First-principles data

According to PBEsol, the Li2VAlO4(1 0 0) surface [Pmmn] (4.0 Å film) has a magnetization M of 0.25 μB/atom.
In experiments on Fe (Im-3m), the saturation moment per atom is 2.216 μB (near 0 K). According to r²SCAN, bcc Fe [Im-3m] has a magnetization M of 2.65 μB/atom.
When Co0.75Mn0.25 (alloy, Fm-3m) is measured, the saturation moment per atom is 0.5 μB (magnetisation). At the PBEsol level, MnCo3 [P4/mmm] shows a magnetization M of 2.03 μB/atom.
At the HSE06 level, TiBrCl [P4/nmm] shows a magnetization M of 0.67 μB/atom.